| Crystal | Space group | System | Functional | Remark | Result | experiment |
|---|---|---|---|---|---|---|
| Mn3Sn | Pm-3m | - | TM | not the ground state | average DOS within approximately ±0.2 eV of the Fermi level 1.120 states/eV per atom; mean Fermi velocity ⟨vF⟩ 1.510 10⁵ m/s; DOS spin polarization near EF -50.55 %; highest spin magnetic moment among all atomic sites 2.286 μ_B | Mn3Sn (P63/mmc): ordered moment = 2.54 μB (single crystal, for Mn, single-crystal neutron diffraction at 300 K) |
| CoAg2Cu2 | I4/mmm | - | DFT-LDA | - | orbital moment of the most magnetic element 0.108 μ_B; Poisson's ratio from the Hill-averaged bulk and shear moduli 0.370; longitudinal sound speed in the polycrystalline material 4.769 km/s; transverse sound velocity vt of the polycrystalline aggregate 2.169 km/s; θD from elastic constants 311.1 K | - |
| CoRh4 | I4/m | on the lattice of IrRh4 | r²SCAN | - | magnetic moment 0.79 μB per atom | - |
| ordered PtGe0.5Sn0.5 | Fdd2 | - | PET-OMat-S (machine-learned potential) | - | Hill shear modulus 39.10 GPa; aggregate Young's modulus Y (VRH) 106.0 GPa; highest zone-center phonon frequency of the computed cell 208.0 cm-1; total energy with respect to the Pmmn-ordered phase 5.613 meV atom⁻¹; Poisson's ratio from the Hill-averaged bulk and shear moduli 0.355; longitudinal sound speed in the polycrystalline material 3.712 km/s | - |
| TiPdZn6 | C2/m | - | r²SCAN | - | V/N 14.4 Å³ per atom | - |
| BaSbH | P1 | - | HSE | - | calculated band gap 0.97 eV | - |
| Rh7Sn3 | C2/m | -3% uniaxial deformation along [010] | WC | - | average DOS within approximately ±0.2 eV of the Fermi level 0.680 states/eV per atom | - |
| Ba4Ge | I4/m | - | r2SCAN+SOC | - | calculated band gap 0.00 eV | - |
| Cr3Se4 | P-1 | - | PBEsol+DMFT | - | largest local d moment surviving at long times in the paramagnet 3.350 μ_B; largest instantaneous d-shell moment m_inst 3.583 μ_B | - |
| LiSc2OsO6 | P21/c | (001)-plane biaxial strain: +0.5% | GGA-PBEsol | - | highest spin magnetic moment among all atomic sites 1.956 μ_B; strain energy 0.351 meV atom⁻¹; average in-plane stress (tensile positive) 1.197 GPa | - |
| Ca2PtRhSi2 | P21/m | -1.5% biaxial strain in the (001) plane | AM05 | - | average DOS within approximately ±0.4 eV of the Fermi level 0.565 states/eV per atom | - |
| TiHf2NbO8 | C222 | - | r2SCAN+D3(BJ) | - | highest spin magnetic moment among all atomic sites 0.664 μ_B | - |
| Na3RuF7 | Cm | - | SevenNet-l3i5 (machine-learned potential) | - | formation energy from the elements -2.34 eV atom⁻¹ | - |
| Bi4As2S3 | P-3m1 | - | rVV10 | - | electron band mass 0.09 m₀ | - |
| LiBi2NbO6 | R3 | - | GGA-PBEsol | - | lowest ω_opt(Γ) (< 0 if imaginary) 86.42 cm-1; ε∞ (isotropic average) 6.141; zero-frequency electronic refractive index (directional average) 2.478; signed birefringence (nε − nω) -0.128 | - |
| ScBiS3 | R3c | (0001)-plane biaxial strain: -2% | HSE | - | electron band mass 0.61 m₀ | - |
| Mg3Zn3S4Se2 | P3m1 | - | PET-MAD-S 1.6 (machine-learned potential) | - | bulk modulus B0 61 GPa | - |
| ordered CaSn0.5Ge0.5O3 | I4/m | - | rigid-ion Morse (force field) | - | lowest ω_opt(Γ) (< 0 if imaginary) -107.9 cm-1 | - |
| MoAs2 | Cmc21 | - | HSE | - | calculated band gap 0.00 eV | MoAs2 (C2/m): band gap = 0 eV (a metal, no gap) |
| AlBiO3 | P-3m1 | - | GGA-PBEsol | - | V/N 12.4 Å³ per atom | - |
| Mg2PdAl | P4/mmm | -1.2% uniaxial deformation along [100] | mBEEF | - | V/N 16.6 Å³ per atom | - |
| PdPtSi | P4/nmm | - | HSE | - | calculated band gap 0.00 eV | - |
| VGe2 | I4/mmm | - | r²SCAN | - | longitudinal sound speed in the polycrystalline material 6.311 km/s; transverse sound velocity vt of the polycrystalline aggregate 3.915 km/s; θD from elastic constants 527.3 K | - |
| Nb2V2PdIn | Cmm2 | -1.6% uniaxial strain along [010] | r²SCAN | - | V/N 16.2 Å³ per atom | - |
| Mn6ZnSn | Pm | 8 GPa | GGA-PBEsol | - | a-axis lattice constant 5.159 Å; cell length b 4.122 Å; c lattice constant 5.207 Å; theoretical density 8.872 g cm⁻³; average distance from each atom to its closest neighbor 2.438 Å; minimum first-shell distance around Zn 2.535 Å | - |
| Ba2LuBiAu2Te6 | C2/m | - | HISS+SOC | - | calculated band gap 0.57 eV | - |
| KSeO4 | P-1 | +0.75% uniaxial deformation along [100] | DSH | doubtful: the step to a band edge, which was taken from another method's bands, may not hold here | calculated Eg^dir 9.030 eV | - |
| Zr3Pt4P4 | I-42m | - | GGA-PBEsol | - | formation energy from the elements -0.81 eV atom⁻¹ | - |
| Ru3Pt | Imm2 | - | r2SCAN+rVV10 | - | formation energy from the elements 0.06 eV atom⁻¹ | - |
| Ag2Co3 | I4/mmm | - | PET-OMat-S (machine-learned potential) | - | Hill shear modulus 34.96 GPa; aggregate Young's modulus Y (VRH) 95.54 GPa; elastic stiffness c11 167.3 GPa; elastic stiffness c12 67.86 GPa; elastic stiffness c13 119.0 GPa; elastic stiffness c33 143.7 GPa | - |
| Ca3V2O8 | C2/m | - | r²SCAN | - | electron band mass 2.11 m₀ | - |
| ordered LiIn0.5Al0.5Se0.75S1.25 | P1 | (100)-plane biaxial strain: +0.5% | HSE | - | calculated band gap 3.61 eV | - |